First-principles data

We ran DFT-PBE on orthorhombic TiZrHf2O8 (0 1 0) (No. 35) (6.8 Å thick) and found that its mean distance to the nearest neighbour is 1.960 Å, its distance between the film's outermost nuclei is 6.266 Å and its shortest distance between two atoms is 1.794 Å.
We ran DFT-PBE on chalcostibite CuSbS2 (Pnma) and found that its energy of formation is -0.25 eV/atom. Experiment gives CuSbS2 (Pnma) a formation enthalpy of -126.9 kJ/mol (powder, 298 K, EMF with a Cu+ solid electrolyte).
We ran DFT (LDA) on C54 titanium disilicide (0 0 1) (No. 70) (10.7 Å thick) and found that its density of states within about 0.2 eV of the Fermi level is 0.588 states/eV per atom.
We ran vdW-DF2 on a vanadium-for-chromium substitution in orthorhombic chromium trioxide (No. 40) (1/8 substitution) and found that its net spin moment of the cell is 1 μB and its largest spin moment on one atom is 0.638 μB.